Th2SbN2 in I4/mmm, -3% biaxial strain in the (001) plane; r²SCAN; V/N 22.0 Å³ per atom; vs experiment: unstrained Th2SbN2 (I4/mmm): volume 22.25 Å³/atom (diffraction)
LiAgCl<sub>2</sub> in R-3m; MACE-MPA-0+D3(BJ) (machine-learned potential); V/N 18.6 Å³ per atom
SnPbAu<sub>2</sub>Li<sub>4</sub> in R3m; PBEsol; V/N 17.3 Å³ per atom
ordered Sc<sub>0.5</sub>Al<sub>0.5</sub>N in P3m1; PBE; V/N 12.6 Å³ per atom
LiIO<sub>3</sub> in P6<sub>3</sub>; PBEsol; V/N 12.8 Å³ per atom; vs experiment: volume 13.44 Å³/atom (diffraction)
TiMgO<sub>3</sub> in P4mm; SevenNet-l3i5+D3(BJ) (machine-learned potential); V/N 12.5 Å³ per atom; vs experiment: TiMgO3 (R-3): volume 10.26 Å³/atom (diffraction)
Zn2SeTe in P-4m2; Stillinger-Weber (force field); V/N 25.6 Å³ per atom
Ti<sub>8</sub>N<sub>5</sub> in P-4m2, +0.75% isotropic strain within the (100) plane; PET-MAD-S 1.6 (machine-learned potential); V/N 11.7 Å³ per atom
Hg2SeTe in P3m1, at 8 GPa; Stillinger-Weber (force field); V/N 26.7 Å³ per atom
AlGa<sub>2</sub>GdO<sub>6</sub> in R3, under uniaxial strain of +0.75% in the [0001] direction; MACE-MPA-0 (machine-learned potential); V/N 10.7 Å³ per atom
PdCo in P-6m2; PBE; V/N 13.4 Å³ per atom
BiCuSr<sub>2</sub>O<sub>6</sub> in Fm-3m; SevenNet-0 (machine-learned potential); V/N 13.7 Å³ per atom